DFT results

Task: estimate the DFT-PBEsol result for Fe2CoMn (R-3m) (remark: doubtful).
Answer: average volume per atom 10 Å³ per atom

Task: estimate the DFT-PBEsol result for CoNb (P-6m2).
Answer: average volume per atom 14 Å³ per atom

Q: What does DFT (LDA) give for Ga4TeSe2S (P3m1) (-2.4% biaxial strain in the (0001) plane)?
A: The average volume per atom is 23 Å³ per atom.

Task: estimate the DFT-PBE result for IGZO (InGaZnO4) (R3m) (-0.75% uniaxial strain along [1-100]).
Answer: average volume per atom 12 Å³ per atom

Task: estimate the PET-OMAD-S (machine-learned potential) result for alpha′-Ag3In (Pm-3m).
Answer: average volume per atom 18 Å³ per atom
When it is measured, the volume is 17.79 Å³/atom (diffraction).

Q: What does DFT-PBEsol give for cubic germanium selenide?
A: The average volume per atom is 21 Å³ per atom.
Experiment gives GeSe (Pnma) a volume of 22.57 Å³/atom (diffraction).

Q: What does DFT-r2SCAN give for S5Se3Zn8 (P3m1) (+2% biaxial strain in the (0001) plane)?
A: The average volume per atom is 21 Å³ per atom.

Q: What does MACE-MPA-0 (machine-learned potential) give for Cl3K2Na (P-3m1) (-1.5% biaxial strain in the (0001) plane)?
A: The average volume per atom is 29 Å³ per atom.